Calculated properties

single Rh adatom at a B-type step on Rh(111) with W in every other edge site by transition-state theory on RPBE with PBEsol's prefactor (remark: the same calculation in r2SCAN+rVV10 missed its lab check on barriers; the added element's arrangement is assumed; the prefactor is assumed, and may be tenfold off) => single-path rate of adatom descent at the step via atomic exchange at 25 °C 36 s⁻¹, single-path rate of adatom descent at the step via atomic exchange at 100 °C 5500 s⁻¹, single-path rate of adatom descent at the step via atomic exchange at 250 °C 1.7e+06 s⁻¹, single-path rate of adatom descent at the step via atomic exchange at 400 °C 3.9e+07 s⁻¹
silicon-I, complex formed by a substitutional carbon atom and an oxygen interstitial, charge 0, Cs symmetry, atom: the defect's O, with 2 Si as neighbours by r²SCAN => highest single-atom vibrational wavenumber with all other atoms frozen 1010 1/cm, second-highest vibrational wavenumber from the single-atom partial Hessian (all other atoms frozen) 238 1/cm, Einstein wavenumber along the softest principal axis (all other atoms fixed) 159 1/cm
gas-phase ion-pair formation e⁻ + Rh(EtCp)(C2H4)2 → Rh(C2H4)2⁺ + EtCp⁻ + e⁻ by r2SCAN-D4//ωB97X-D3(BJ) (remark: not checked against measurements; a ground state's spin is unsure) => E<sub>th</sub> (thermochemical, 0 K) 8.65 eV
gas-phase dissociative ionization e⁻ + SeCl(OiPr) → Se(OiPr) + Cl⁺ + 2 e⁻ by CCSD(T)//ωB97X-D3(BJ) (remark: not checked against measurements) => E<sub>th</sub> (thermochemical, 0 K) 15.51 eV
Si<sub>2</sub>N<sub>2</sub>O (amorphous, surface groups per nm²: 1.7 NH<sub>2</sub>, 3.4 OH, 3.4 NH), etch step (*NH)2(*O)SiF + HF(g) + NH3(g) → (*NH)(*O)SiF2 + *NH2 + NH3(g) (HF breaking the Si-N back bond, with NH3 as the proton's relay), Si site with initial bond lengths Si–F 1.59 Å, Si–O 1.64 Å, Si–N 1.69 and 1.71 Å, 1.71 Å bond cleaved, 1.18 nm² cell by r2SCAN+rVV10 (remark: its edge-sharing tetrahedra may be unusually reactive; one patch of a glass that a learned potential made; one site of one small amorphous model; the surface is metastable, as it has a lower form) => highest occupied energy level of the slab relative to vacuum after the reaction step and removal of any gaseous product -5.51 eV, vacuum-aligned lowest unoccupied level of the product slab, free of gaseous products -1.11 eV, change in outward dipole moment per cell after the reaction step and removal of any gaseous product, relative to the surface before the step 0.01 e Å
amorphous In-Zn oxide (In:Zn = 1:2), O atom (bonded to 2 In and 2 Zn; 2.76 Å from the defect) at interstitial H (charge -1; as H on metal; nearest metals Zn at 1.6 Å, In at 2.0 Å, Zn at 2.3 Å, Zn at 2.8 Å and In at 3.3 Å) by HSE06 on r2SCAN geometries (remark: such values missed their lab check; a learned potential made the glass; usually not the lowest form at this charge) => ¹⁷O NMR quadrupolar coupling parameter C_Q 2.22 MHz
β-Ga2O3 (C2/m) with Al on 1.67% of the Ga sites (6.3×10²⁰ cm⁻³), periodic array of neutral dopants, site beside 6 O, at the undoped r2SCAN lattice, site symmetry m, no spin-orbit coupling by LAK on r2SCAN geometries (remark: not checked against measurements; another form is close in energy, and other methods may prefer it) => folding-corrected conduction band slope dE/dk relative to the undoped band's, at the energy one electron per dopant would fill up to 0.99, spectral weight of the unfolded conduction band at the level corresponding to one electron per dopant 100 %, fraction of conduction-band weight on aluminum at the level one electron per dopant would fill to 0.3 %, contribution of the replaced host atom to the conduction band before doping, at the Fermi level for one electron per dopant 0.9 %
amorphous InGaZnO4 (cooled at 270 K/ps), O atom (neighbours Ga at 1.85 Å (which has 4 O), Zn at 1.92 Å (4 O), In at 2.09 Å (4 O); 2.61 Å from the defect) at an O vacancy (charge +1; the missing O was bonded to 2 In and 2 Zn; nearest metals Zn at 1.9 Å, In at 2.2 Å, In at 2.3 Å, Zn at 2.5 Å and Zn at 3.2 Å) by r²SCAN (remark: a learned potential made the glass; this form is never the stable one in HSE06) => local s spin magnetization inside the PAW sphere 0.009 electrons, atomic p spin population (PAW sphere) 0.038 electrons
SiO adsorbed on Mo(321) by rev-vdW-DF2 (remark: this method missed its lab check) => chemisorption or physisorption energy (negative if bound) -4.48 eV, E<sub>f</sub> [H<sub>2</sub>O(g)/SiH<sub>4</sub>(g)/H<sub>2</sub>(g) reference] -3.17 eV
a free-standing (111) film of 5 cation layers cut from polar orthorhombic (Pca21) ZrO2, polar axis c, with 2 × (O replaced by NH) on each face per 46 Å² cell by one-shot HSE06 on r2SCAN+rVV10 orbitals and geometries (remark: not checked against measurements; sensitive to the arrangement of H; the k-mesh can miss a band edge) => E<sub>vac</sub> − E<sub>CBM</sub>(bulk) at the positive polar face 0.62 eV, E<sub>ea</sub> relative to the bulk conduction-band edge (negatively polarised face) 2.02 eV
bare TiN(100) versus amorphous SiO2 with 4.1 OH per nm², initial uptake of bis(tert-butylimido)bis(dimethylamido)molybdenum after the inhibitor (dimethylamino)trimethylsilane (100 Pa; a full layer wherever it stays), precursor at 10 Pa by transition-state theory on rev-vdW-DF2//r2SCAN+rVV10 (no better than guessing on published processes) (remark: this method missed its lab check on sticking probabilities; first steps on ideal surfaces, not a film's selectivity; one patch of a glass that a learned potential made; the slab has a lower form; this approach missed its lab check on selectivity; uptake on SiO2 is rough; uptake on TiN(100) may be too high) => log₁₀(r(TiN(100))/r(SiO<sub>2</sub>)), T = 150 °C 33.6, log₁₀(r(TiN(100))/r(SiO<sub>2</sub>)), T = 250 °C 29.5
Zn-site-doped InGaZnO<sub>4</sub> (R3m, Sb/(Sb + Zn) = 6.25 at.%, N_Sb = 7.7×10²⁰ cm⁻³), crystal with Ga and Zn in separate layers, periodic array of neutral dopants, at the undoped r2SCAN lattice, site symmetry m by r²SCAN (remark: not checked against measurements) => Δc/c upon cell relaxation 0.615 %, in-plane lattice strain (⊥ c) on relaxing the cell 0.221 %, Δa/a per unit doping concentration 4.60 Å^3, calculated band gap change due to dopant-induced lattice strain alone -0.047 eV
ruthenium aluminide in No. 221, unsupported Ø 0.81 nm nanowire with [111] axial orientation, made, periodic Al<sub>10</sub>Ru<sub>10</sub> cell of 20 atoms, current parallel to the wire, at 300 K by r²SCAN (remark: not checked against measurements; magnetic here, unlike the bulk, perhaps spuriously; functionals differ widely on its moments; another spin state competes; very sensitive to the Fermi level) => ballistic conductance G<sub>b</sub> 2.44 G₀, Sharvin conductance per unit area 0.369 ×10¹⁵ S/m², bulk-normalized ballistic conductance per area 0.266, electrical conductivity normalized to the bulk value for the same constant relaxation time 0.102, majority-spin fraction of the ballistic conductance 53 %
RuF5(a) → RuF4(a) + F(a) on the (110) face of CsCl-prototype RuSi terminated by both Ru and Si by rev-vdW-DF2 (remark: this method missed its lab check) => intrinsic activation energy of the surface step, from the adsorbed reactant 0.56 eV, TS energy vs. gas-phase reactant -3.60 eV
nitrogen vacancy near the Si<sub>2</sub>N<sub>2</sub>O/Si(001) interface, 0.2 Å into the Si from interface 1, total charge +2, reaction: H in the N vacancy → the vacancy + H on a nearby anion by HISS (remark: one path at one site in one model; not checked against measurements) => forward reaction barrier 2.45 eV, E<sub>TS</sub> − E<sub>FS</sub> 1.95 eV, reaction energy, ΔE 0.50 eV
nickel monoaluminide in No. 221, unsupported (110) film with a thickness of 1.82 nm, made, 9 atomic layers thick, top surface covered by an ordered oxygen overlayer at 8.6 atoms nm⁻², T = 300 K, current ∥ [1-10] by r²SCAN (remark: not checked against measurements) => ballistic conductance per unit width for a Fermi level shift of -0.2 eV 12.5 G₀/nm, ballistic conductance per unit width for a Fermi level shift of -0.1 eV 13.1 G₀/nm, ballistic conductance per unit width for a Fermi level shift of +0.1 eV 13.5 G₀/nm, ballistic conductance per unit width for a Fermi level shift of +0.2 eV 13.3 G₀/nm
bare W(110) against amorphous Si<sub>3</sub>N<sub>4</sub> having 4.3 NH<sub>2</sub> and 4.3 NH sites per nm², initial uptake of tetrakis(dimethylamido)molybdenum after the inhibitor acetic acid (100 Pa; a layer with a one-molecule gap in each cell wherever it stays), precursor pressure of 10 Pa by transition-state theory on r2SCAN+rVV10 (no better than guessing on published processes) (remark: this method missed its lab check on sticking probabilities; first steps on ideal surfaces, not a film's selectivity; one patch of a glass that a learned potential made; the reference surface relaxed to a lower form; the slab has a lower form; this approach missed its lab check on selectivity; uptake on Si3N4 may be too low; uptake on W(110) is rough) => log10 of the uptake selectivity for W(110) over Si<sub>3</sub>N<sub>4</sub> (ratio of rates) at 150 °C -11.4, log10 of the uptake selectivity for W(110) over Si<sub>3</sub>N<sub>4</sub> (ratio of rates) at 250 °C -9.4, log10 of the uptake selectivity for W(110) over Si<sub>3</sub>N<sub>4</sub> (ratio of rates) at 350 °C -8.1
one Ru atom adsorbed on 6% biaxially tensile-strained free-standing monolayer h-BN with a single B vacancy by HSE06+rVV10 on r2SCAN+rVV10 geometries (remark: not checked against measurements; leaving the opening costs more) => activation energy for penetration of the sheet from the site where it lands 0.70 eV
N on O's site in amorphous In-Ga oxide (In:Ga = 1:1), at an O site originally bonded to Ga at 1.82 Å, Ga at 2.01 Å, In at 2.16 Å, In at 2.20 Å by HSE (remark: a learned potential made the glass; not checked against measurements, and a related check on crystals missed; one site in one model; includes a lasting rearrangement of the glass) => (+/−) defect level above the top of the valence band 2.41 eV
Cu(111) with adsorbed AlCl3 and no other surface species or termination layer, coverage 1.14 × 10¹⁴ cm⁻², molecular state by r2SCAN+rVV10 (remark: this method missed its lab check; counts from the monomer, though the vapour can be largely dimers) => E<sub>slab</sub>+ads − E<sub>slab</sub> − E<sub>ads</sub>,free -1.62 eV
reaction of the HF<sub>2</sub>⁻ anion with B(OH)<sub>2</sub>–OB(OH)<sub>2</sub> (model compound for B<sub>2</sub>O<sub>3</sub>) that cleaves the B–O linkage in water, 3 extra explicit H2O, [etchant] = 1 M, associative pathway by DLPNO-CCSD(T)/CBS//B3LYP-D4 plus ωB97M-V/SMD solvation (remark: this method missed its lab check) => Gibbs free energy of the reactant complex relative to the separated reactants at 25 °C 9.7 kJ mol⁻¹, relative Gibbs energy of TS1 (B-F bond forming and H transfer, 25 °C, separated reactants taken as zero) 57.5 kJ mol⁻¹, ΔG<sub>IM</sub> relative to the sum of the isolated reactants (adduct intermediate, T = 25 °C) 14.9 kJ mol⁻¹, Gibbs energy of the B–O cleavage/H-transfer transition state TS2 at 25 °C relative to the reactants at infinite separation 42.1 kJ mol⁻¹, free energy of the product complex with respect to the isolated reactants at 25 °C -11.8 kJ mol⁻¹
aluminum interstitial in amorphous Si<sub>2</sub>N<sub>2</sub>O, charge q = 0, average of all cells by PBEsol on r2SCAN geometries (remark: not checked against measurements; a learned potential made the glass; a saddle is unconfirmed; a lower path may be missing; charge or spin leaves the guest in some cells; the guest binds to a flaw of the glass in some cells) => migration barrier over 10 Å from the lowest-energy site 4.06 eV
hydrogen-passivated silicon (110) surface outside the reaction site, reaction AsH3(g) → AsH2* + H* (dissociative adsorption) at two bonded surface atoms (bare Ge and bare Ge), 1.25 nm² supercell by HSE06-D3(BJ)//r2SCAN+rVV10 with a CCSD(T) cluster correction (remark: r2SCAN+rVV10 missed its lab check on barriers) => energy barrier measured from the adsorbed state 0.78 eV, E<sub>TS</sub> relative to separated reactants 0.05 eV, energy barrier of the reverse step 2.09 eV
amorphous Ga-Zn oxide (Ga:Zn = 1:5), Zn atom (neighbours O at 1.91, 1.94, 1.97 and 2.02 Å; nearest metal Zn at 2.97 Å; 3.43 Å from the defect) at an O vacancy (charge +1; the missing O was bonded to 2 Ga and 1 Zn; nearest metals Ga at 1.6 Å, Zn at 1.8 Å, Ga at 2.1 Å, Zn at 3.4 Å and Zn at 3.4 Å) by r²SCAN (remark: a learned potential made the glass; this form is never the stable one in HSE06) => local s spin magnetization inside the PAW sphere -0.002 electrons, atomic p spin population (PAW sphere) -0.003 electrons, net spin of d character in the atom's projector augmented-wave sphere 0.002 electrons
alpha-quartz silica, complex formed by magnesium substituting for silicon and tin substituting for silicon, overall spin moment 0 μB when the defect charge is 0, 1 μB when it is -1 by HISS (remark: it has rearranged away from the named sites; a lower electronic state was found; such values missed their lab check) => structural relaxation energy of the q = 0 state from the atomic positions of the q = -1 state 4.57 eV, structural relaxation energy of the q = -1 state from the atomic positions of the q = 0 state 4.24 eV
tantalum(V) nitride in No. 63 by RPBE//rev-vdW-DF2 (remark: not checked against measurements) => heat of formation -0.88 eV/atom; vs lab value: formation enthalpy -849.8 kJ/mol (powder, high-temperature oxide melt drop solution calorimetry)
O diffusion into the Nb(110) surface, 1.6 O/nm², most stable site at depth ≤ 2.15 Å → most stable site at 2.15–4.3 Å depth by rev-vdW-DF2 => overall energy barrier without zero-point correction 0.90 eV, ZPE correction to E<sub>a</sub> -0.01 eV, attempt frequency at 300 °C 5.5e+12 s⁻¹
reaction Al(CH3CH(CH2)CH3)3* → Al(CH3CH(CH2)CH3)2* + CH3CH(CH2)CH3* on Al-terminated θ-CuAl2(001) by harmonic transition-state theory on RPBE//rev-vdW-DF2 (remark: no saddle, as the path falls straight to the products; the reactant is unbound in this method, so this means little) => 200 °C forward rate constant, log10(k/s⁻¹) 9.2, 300 °C forward rate constant, log10(k/s⁻¹) 9.7, 400 °C forward rate constant, log10(k/s⁻¹) 10.1
gas-phase reaction In(NEtMe) → InH + MeN=CHMe by ωB97M(2)//PBE0-D3(BJ) (remark: not checked against measurements; the saddle lies below the separated products) => H<sub>TS</sub> − H<sub>reactants</sub> at 298 K, single step 122.9 kJ mol⁻¹
adlayer of MeCp on Hf/N-terminated HfN(100), supercell area of 1.03 nm² by rev-vdW-DF2 (remark: not checked against measurements) => mean formation energy per adsorbate at 1.0 per nm², against CH<sub>4</sub>(g) and H<sub>2</sub>(g) 4.56 eV, mean formation energy per adsorbate at 1.9 per nm², against CH<sub>4</sub>(g) and H<sub>2</sub>(g) 4.49 eV
dissociative attachment process e + WO<sub>2</sub>H → O⁻ + W(O)H in the gas phase by B2GP-PLYP-D3(BJ)//ωB97X-D3(BJ) (remark: not checked against measurements) => E<sub>th</sub> (thermochemical, 0 K) 6.20 eV
4H-silicon carbide, complex formed by arsenic substituting for silicon and an oxygen interstitial, 4H polytype, charge 0, spin 1/2, on the quasi-cubic site of Si, about C1 symmetry, nucleus: C with 4 Si at 1.88 to 1.90 Å, 3.52 Å from the atom with the most spin by DD-PBE0 on HSE06 geometries (remark: this charge is never the stable one; probably depends on the cell's size) => isotropic ¹³C hyperfine coupling constant 35.5 MHz, axial component b of the carbon-13 hyperfine tensor (A∥ = a + 2b) 0.25 MHz, Voronoi spin population of the atom 0.007 electrons